Task: estimate the r2SCAN result for cubic perovskite SrNbO₃.
Answer: V/N 13.2 Å3/atom
Experimentally, SrNbO3 (Pnma) has a volume of 13.07 Å³/atom (diffraction).

Task: estimate the PET-MAD-S 1.6 (machine-learned potential) result for CdIn₂Se₄ in No. 121.
Answer: V/N 29.1 Å3/atom

Q: What does PBE give for TaAsP in No. 12?
A: The V/N is 17.3 Å3/atom.

Task: estimate the PBEsol result for Ti2AlC MAX phase in P63/mmc.
Answer: V/N 13.6 Å3/atom

Task: estimate the PET-MAD-S 1.6 (machine-learned potential) result for TaMoN in P4/nmm.
Answer: V/N 12.4 Å3/atom
In the lab, it shows a volume of 12.34 Å³/atom (diffraction).

Q: What does r2SCAN give for InGaAl₃Sb₅ in No. 8?
A: The V/N is 30.5 Å3/atom.

Q: What does SevenNet-l3i5 (machine-learned potential) give for Y₃InAlN₅ in No. 44?
A: The V/N is 13.4 Å3/atom.

Q: What does PET-MAD-S 1.6 (machine-learned potential) give for Mg₃ZnIn₂ in No. 189?
A: The V/N is 21.2 Å3/atom.

Task: estimate the MACE-MPA-0 (machine-learned potential) result for Sr₄HfTiZr₂O₁₂ in No. 83.
Answer: V/N 13.8 Å3/atom

Q: What does PBE give for Ba₂BiPbO₆ in No. 12?
A: The V/N is 16.7 Å3/atom.

Task: estimate the PBEsol result for HgGeSb₂ in No. 160.
Answer: V/N 31.7 Å3/atom

Q: What does PBEsol give for MgZn₅O₆ in No. 5?
A: The V/N is 11.8 Å3/atom.

Task: estimate the WC result for rock-salt ZrC in No. 225.
Answer: V/N 12.8 Å3/atom
Measurements on it find a volume of 12.98 Å³/atom (298 K, diffraction).

Task: estimate the PBEsol result for cubic perovskite CsCdBr3 in Pm-3m.
Answer: V/N 33.0 Å3/atom
Experimentally, it has a volume of 30.28 Å³/atom (diffraction).

Task: estimate the PBEsol result for L12 MnNi₃ in No. 221.
Answer: V/N 10.8 Å3/atom
Experimentally, it has a volume of 11.60 Å³/atom (diffraction).

Task: estimate the PET-MAD-S 1.6 (machine-learned potential) result for Ti in No. 225.
Answer: V/N 17.7 Å3/atom
Experimentally, Ti (P63/mmc) has a volume of 17.66 Å³/atom (diffraction).

Task: estimate the r2SCAN result for antiferrodistortive SrTiO₃.
Answer: V/N 12.0 Å3/atom
When it is measured, the volume is 11.84 Å³/atom (diffraction).

Q: What does PBE give for Lu₂Si₂O₇ in No. 12?
A: The V/N is 12.9 Å3/atom.
As measured, Lu2Si2O7 (C2/m) has a volume of 12.51 Å³/atom (293 K, diffraction).

Q: What does PBEsol give for cubic CsO₄Cl?
A: The V/N is 19.8 Å3/atom.
In the lab, it shows a volume of 21.01 Å³/atom (diffraction).

Q: What does PBEsol give for Ti₂HfCN₂ in No. 5 (remark: doubtful: it relaxed to a cell whose proportions differ from the given one's by over 8%)?
A: The V/N is 10.3 Å3/atom.

Task: estimate the PBEsol result for ZrTiN₂ in No. 166.
Answer: V/N 10.6 Å3/atom

Q: What does PBEsol give for Y₃Fe₂ in No. 176 (remark: doubtful)?
A: The V/N is 21.2 Å3/atom.

Task: estimate the PBE result for NaLi₃C₂O₆ in No. 12.
Answer: V/N 11.5 Å3/atom

Q: What does LDA give for cubic CdTe in No. 216?
A: The V/N is 32.5 Å3/atom.
When it is measured, the volume is 34.01 Å³/atom (diffraction).

Q: What does PBEsol give for Mg₂Cd₂ZnS₃Se₂ in No. 1?
A: The V/N is 23.9 Å3/atom.

Q: What does PBEsol give for YScAl4N6 in Cm?
A: The V/N is 11.9 Å3/atom.

Task: estimate the PET-OMAD-S (machine-learned potential) result for Sr2Cu6P5 in I4/mmm.
Answer: V/N 15.3 Å3/atom
As measured, Sr2Cu6P5 (I4/mmm) has a volume of 16.06 Å³/atom (293 K, diffraction).

Task: estimate the AM05 result for SeS₃ in No. 229.
Answer: V/N 17.8 Å3/atom

Task: estimate the MACE-MPA-0 (machine-learned potential) result for HfTiO4 in Pmma.
Answer: V/N 13.0 Å3/atom

Task: estimate the PBEsol result for SnGe₃ in No. 156.
Answer: V/N 25.7 Å3/atom

Q: What does r2SCAN give for B19 MoIr in Pmma?
A: The V/N is 14.8 Å3/atom.
Measurements on MoIr (Pmma) find a volume of 14.64 Å³/atom (diffraction).

Task: estimate the AM05 result for Ba2SnPbHf4O12 in Pmm2.
Answer: V/N 14.2 Å3/atom